Calculated properties

At the HSE level, Ba2VSi2O7Br [P4bm] shows an atomic volume of 15.5 Å³/atom.
According to r²SCAN, V$_{2}$ZnSrO$_{7}$ [P2$_{1}$/c, No. 14] has a computed minimum direct energy gap of 3.22 eV.
Experimentally, CuF2 (P21/c) has a density of 4.85 g/cm³ and a cohesive energy of 3.55 eV per atom (heats of formation). At the r2SCAN+rVV10 level, copper difluoride [Pmmn, No. 59] shows a crystal density of 4.93 g/cc, an energy relative to the most stable decomposition products of 77 meV/atom and an atomization energy per atom of 3.75 eV/atom.
According to r²SCAN, Tl4WO5 [P21] has a formation energy of -1.40 eV/atom.
At the PBE0 level, ThSr$_{2}$F$_{8}$ [I4/mmm, No. 139] shows a computed minimum direct energy gap of 9.80 eV, a crystal density of 4.75 g/cc and an energy relative to the most stable decomposition products of 30 meV/atom.
According to HSE, CsTcO$_{2}$HF$_{2}$ [Pnma, No. 62] has a computed E$_{gap}$ of 2.75 eV.
According to r²SCAN, TlZrTe2 [P63/mmc] has a crystal density of 7.45 g/cc, an atomization energy per atom of 3.86 eV/atom and a DOS at E$_{F}$ of 0.66 per eV per atom.
As measured, ThTe2I2 (C2/m) has a volume of 39.44 Å³/atom (diffraction). According to r2SCAN+rVV10, ThTe2I2 [C2/m] has an atomic volume of 40.1 Å³/atom.
At the r²SCAN level, CoMnThGe$_{2}$ [I$\bar{4}$m2, No. 119] shows a formation energy of -0.54 eV/atom.
In the lab, MnO (Fm-3m) shows a density of 5.4 g/cm³ (manganosite). According to HSE, rock-salt manganous oxide [Fm$\bar{3}$m, No. 225] has a computed minimum direct energy gap of 3.61 eV and a crystal density of 5.43 g/cc.
According to r2SCAN+rVV10, RhTeI [C2/m, No. 12] has an E$_{exfol}$ of 18.0 meV/Å².
According to G0W0 from r2SCAN, RbNaCdSe2 [I-4m2] (start: r²SCAN) has a smallest direct energy gap from single-shot GW with r²SCAN orbitals and eigenvalues of 2.61 eV and a G₀W₀/r²SCAN gap difference E$_{g}$(direct) − E$_{g}$(fundamental) of 0.00 eV.
At the r2SCAN+U level, MnOF [Pnma, No. 62] shows a computed minimum direct energy gap of 1.35 eV.
At the r2SCAN+rVV10 level, CCPSe [C2, No. 5] (remark: the magnetic order is undecided) shows a highest magnetic moment on any atom of 2.92 μ_B, a magnetization of 0.16 T and a lowest energy among non-FM spin configurations, referenced to FM of 0.0 meV per magnetic atom.
According to r2SCAN+rVV10, CsRbSnI6 [P4212] has a crystal density of 4.74 g/cc and an atomization energy per atom of 2.58 eV/atom.
According to r²SCAN, Be$_{2}$Co$_{3}$Hf [P6/mmm, No. 191] has a formation energy of -0.24 eV/atom.